compound  symmetry  case  functional  calculated minimum direct energy gap [eV]  observed
GeSiO4  C2  at 6 GPa  DFT-LDA  4.699  -
CsBiO2  R-3m  -  PBE0@PBE  3.240  -
BaTiO3  Amm2  -2.4% biaxial strain in the (001) plane, other dimensions held  GW (G0W0 from PBE)  3.720  unstrained BaTiO3 (tetragonal, P4mm): smallest direct gap = 3.13 eV (single crystal, 298 K, from k^2 extrapolation, optical absorption edge)
InBN2  R3m  -  revPBE  0.858  -
K2SeBr6  Fm-3m  -  HSE06@PBE  2.980  -
ordered Mg0.5Cd0.5Te  P3m1  [1-100], [0001] shear strain component = +4.5%  HSE06@PBE  1.909  -
tetragonal PbTiO3  P4mm  uniaxially strained by +3.6% along [001], zero transverse strain  hybrid DFT (HSE06)  3.883  -
Zn2SSe  R3m  -  HSEsol  2.347  -
Sb4N3F3  C2/m  -  SCAN  0.415  -
1T-HfS2  -  -  HSE03  2.466  -
Al2AsSb  R3m  -  HSE06@PBE  0.993  -
KScSn2O6  Pmm2  under biaxial strain of +0.75% in the (010) plane  DFT (PBE)  1.400  -
HfO2  C2/m  under biaxial strain of -0.8% in the (100) plane  HSE06@PBE  7.184  unstrained HfO2 (monoclinic, P21/c): smallest direct gap = 5.61 eV (powder, 300 K, diffuse reflectance)
ordered AlSe0.25S0.75  P3m1  -  PBE+D3(BJ)  2.371  -
Mo4SSe7  Pm  +1% uniaxial strain along [100]  PBE0@PBE  2.417  -
Sn3SiGe2O12  P2  -  hybrid DFT (HSE06)  4.028  -
MgSnZnO3  P4mm  -  DFT-LDA  1.643  -
Sc3AlO6  Cm  -  DFT-LDA  3.647  -
Cs2Pb2Cl3Br3  Pmm2  -  HSE06@PBE  2.358  CsPbBr1.5Cl1.5 (alloy, Pnma): band gap = 2.6 eV (diffuse reflectance)
LuCuPI  P3m1  -  mBJ  2.281  -
Ca2Zn2S3Se  P3m1  -  GW (G0W0 from PBE)  2.637  -
MgZn7S6Se2  P3m1  under biaxial strain of -1.5% in the (0001) plane  hybrid DFT (HSE06)  2.743  -
SnSO4  -  sheet, -0.5% biaxial strain in its plane  HSE06@PBE  5.562  -
WMoSSe3  P3m1  -  hybrid DFT (HSE06)  2.007  -